[PBE+D3] Na3AlSiSe in Ima2, No. 46: calculated smallest direct gap = 0.955 eV
[DFT (PBE)] Nb3Mo4 in C2/m, No. 12: formation energy = -0.12 eV per atom
[DFT (PBE)] ordered Sc0.5Ga0.5N in R-3m, No. 166, -0.5% biaxial strain in the (0001) plane: static dielectric constant = 50.5
[DFT (PBEsol)] AgLuO2 in R-3m, No. 166: mean electron effective mass = 0.23 electron masses
[DFT (PBE)] CsKClI in R3m, No. 160: formation energy = -1.78 eV per atom
[DFT (PBEsol)] NbRu in P4/mmm, No. 123, at 15 GPa: change in volume = -5.133 %
[MACE-MPA-0 (machine-learned potential)] MgB2HfO6 in R-3, No. 148 (remark: without LO-TO splitting): highest zone-center phonon frequency = 1189 cm⁻¹
[HSE03] AgCrHfS4 in P2/m, No. 10, +1.6% uniaxial strain along [100]: net magnetic moment = 0.43 μB per atom
[DFT (PBE)] cubic CsPbF3 in Pm-3m: volume = 23.6 Å³ per atom [lab value: volume 22.12 Å³/atom (diffraction)]
[DFT (PBEsol)] Na9Ga4 in Cmcm, No. 63, +3% biaxial strain in the (001) plane (remark: doubtful): density of states within about 0.4 eV of the Fermi level = 0.404 states/eV per atom
[HSE06 hybrid DFT] Sc2In3GaN6 in Cm, No. 8: calculated smallest direct gap = 2.577 eV
[DFT (PBEsol)] α-AlF3 in R-3c, +0.75% shear strain between [1-100] and [11-20]: mean distance to the nearest neighbour = 1.807 Å, shortest distance from Al to its first shell of neighbours = 1.805 Å, longest distance from Al to its first shell of neighbours = 1.811 Å